r2SCAN+rVV10 gives Ni2(dobdc) (C8H2Ni2O6) a largest spin moment within a sphere of 1.61 μB.

r2SCAN gives rock-salt YbAs a largest spin moment within a sphere of 0.47 μB. Experiment gives it an ordered moment of 0.85 μB (rock salt, for Yb, earlier experiment).

r2SCAN+U gives Rb2CaVF6 [Fm-3m] a largest spin moment within a sphere of 2.27 μB.

r2SCAN predicts that BaAg(SeO3)2 [C2/c] has a largest spin moment within a sphere of 0.38 μB.

r2SCAN+U predicts that ZnMn3O6 [P21/c] has a largest spin moment within a sphere of 3.35 μB and a best other order less best altermagnet of -13 meV per magnetic atom.

r2SCAN+rVV10 gives RuHCl6 [C2/m] a largest spin moment within a sphere of 1.61 μB.

r2SCAN+rVV10 predicts that K3BiNp2Se6 [C2/m] has a largest spin moment within a sphere of 3.75 μB.

r2SCAN predicts that Na2CuF5 [Imm2] has a largest spin moment within a sphere of 1.14 μB.

r2SCAN+U+rVV10 gives Cs4FeO3 [P-1] a largest spin moment within a sphere of 3.21 μB.

r2SCAN+U gives Rb2KUO4 [C2/m] a largest spin moment within a sphere of 0.85 μB.

r2SCAN gives La2FeRuSi2 [P-4m2] a largest spin moment within a sphere of 1.15 μB.

r2SCAN gives KLiFe2P2 [P4mm] a largest spin moment within a sphere of 2.57 μB and a best other order less best altermagnet of -167 meV per magnetic atom.

r2SCAN gives VCoGe [Pnma] a largest spin moment within a sphere of 1.51 μB and a best other order less best altermagnet of -2.8 meV per magnetic atom.

r2SCAN predicts that La3Co4Ga2 [C2/m] has a largest spin moment within a sphere of 1.56 μB.

r2SCAN+rVV10 gives Pu2OBr3 [C2/m] a largest spin moment within a sphere of 4.62 μB.

r2SCAN gives Y2Co5Ge4 [Fmmm] a largest spin moment within a sphere of 1.54 μB.